DFT results

HSE06 gives Ge6MoW2 (space group C222) a V/N of 14.9 Å^3/atom.
r2SCAN gives BIn3N4 (space group P-6m2) a V/N of 13.5 Å^3/atom.
PBEsol gives FeTi2Ga2 (space group P4/mbm) (+3% biaxial strain in the (001) plane) a net magnetic moment μ of 0.19 μB/atom.
optB88-vdW predicts that ordered Hg0.5Zn0.5O (space group R-3m) (-0.8% (10-10) biaxial strain) (remark: doubtful: a label or description may not fit the structure that was computed) has a harmonic mean of the directional hole effective masses of 1.208 m_0.
HSE06 predicts that ordered Hg0.25Cd0.75S (space group R3m) has a computed minimum direct energy gap of 1.464 eV.
GFN1-xTB (tight binding) gives AlB5N6 (space group P3m1) (under 9 GPa) a V/N of 6.6 Å^3/atom.
PBEsol predicts that CrF6W (space group R-3) (remark: doubtful) has a mass per unit volume of 5.340 g cm⁻³, an average nearest-neighbor distance ⟨d_NN⟩ of 1.988 angstrom, a unit-cell parameter a of 5.263 angstrom, a lattice constant c of 13.61 angstrom and an average nearest-neighbor distance at the 6-coordinate W site of 1.983 angstrom.
PBEsol gives AlNaSe4Si (space group I-4) a static dielectric constant κ of 8.7.
G0W0+BSE gives Hg2BiSbO6 (space group R-3) an optical transition energy (median) of 5.567 eV.
r2SCAN predicts that VSe2 (space group R3m) (at 0.5 GPa) has a max. atomic spin moment m_s of 1.117 μB.
LDA predicts that C4N5S3 (space group P-1) (at 1.5 GPa) has a N(E) within ~0.4 eV of E_F of 0.144 states/eV per atom.
r2SCAN+SOC predicts that Al2Mo2Ti (space group P4/mbm) has a N(E) within ~0.2 eV of E_F of 0.315 states/eV per atom.
LDA predicts that ordered In0.5Al0.5Cl3 (space group C2) has an effective mass of electrons of 0.72 m_0.
CHGNet 0.3.0 (machine-learned potential) predicts that HgZn3S4 (space group P3m1) (-2% biaxial strain in the (0001) plane) has a V/N of 21.3 Å^3/atom.
r2SCAN predicts that CoNi3Pd (space group Imm2) (uniaxial strain ∥ [001]: +1.2%) has a computed band gap E_g of 0.00 eV.
SG4 gives AlYZn (space group P6_3/mmc) (-2.4% (0001) biaxial strain) a strain energy of 11.30 meV atom⁻¹ and a mean in-plane normal stress in the tension-positive convention of -4.136 GPa.
r2SCAN gives Al5As5InP (space group Pmm2) a V/N of 23.3 Å^3/atom.
MS2 predicts that Hf6PtSn (space group P3) (remark: doubtful: it includes the strain energy of another functional's geometry) has an E − E(P-3 ordering) of -0.280 meV atom⁻¹.
mBEEF gives GeLi8 (space group I4/mmm) a N(E) within ~0.2 eV of E_F of 0.303 states/eV per atom.
HSE06 predicts that ordered InGaS2.5Se0.5 (space group C2) (remark: doubtful: the cell isn't fully relaxed) has a computed band gap E_g of 1.01 eV.
PBEsol gives As6GaP2Sb7 (space group Pmm2) (same cell size and shape as In7GaP2As6) a N(E) within ~0.4 eV of E_F of 0.409 states/eV per atom.
SevenNet-0 (machine-learned potential) gives CuLi2IrH6 (space group P-3m1) a stiffness matrix element C11 of 47.83 GPa, a stiffness matrix element C12 of 18.81 GPa, a stiffness matrix element C13 of 8.89 GPa, a stiffness matrix element C33 of 153.1 GPa and a stiffness matrix element C44 of -0.25 GPa.
r2SCAN predicts that Ag4Au3Mg2 (space group C2/m) (under 10 GPa) has a V/N of 16.1 Å^3/atom.
GLLB-SC predicts that Se5Ta2 (space group Pmmn) (biaxially strained by -3% in the (001) plane, cell otherwise fixed) has a harmonic mean of the directional hole effective masses of 0.588 m_0.
HSE06 predicts that As2K2Sn (space group Ibam) (+1.6% [010] uniaxial strain, lateral dimensions fixed) has a computed minimum direct energy gap of 1.777 eV, a strain energy of 0.872 meV atom⁻¹ and an axial stress under uniaxial loading (tensile positive) of 0.541 GPa.
HSE06 predicts that C2PtV5 (space group Immm) has a V/N of 11.3 Å^3/atom.
PET-OMat-S (machine-learned potential) gives SnTa2 (space group I4/mmm) a Hill shear modulus of 80.77 GPa, a polycrystalline Young's modulus (Hill) of 207.2 GPa, a stiffness matrix element C11 of 229.7 GPa, a stiffness matrix element C12 of 137.4 GPa, a stiffness matrix element C13 of 105.9 GPa and a stiffness matrix element C33 of 270.8 GPa.
PBEsol gives Hg3SSe5Zn3 (space group P3m1) (+1.2% (0001) biaxial strain) a V/N of 25.4 Å^3/atom.
PBEsol gives Y2S3 (space group Fddd) (+2% biaxial strain in the (001) plane) a V/N of 25.8 Å^3/atom. In the lab, unstrained Y2S3 (P21/m) shows a volume of 23.57 Å³/atom (293 K, diffraction).
r2SCAN predicts that CdOZr3 (space group Cmcm) has a Debye temperature Θ_D from the average sound velocity of 389.5 K.
PET-OMat-S (machine-learned potential) predicts that Au2HfRb2Te4 (space group C2/m) has a V/N of 32.4 Å^3/atom.
PET-OMat-S (machine-learned potential) gives Pd9HfPb2 (space group P-3m1) a bulk modulus K of 133 GPa.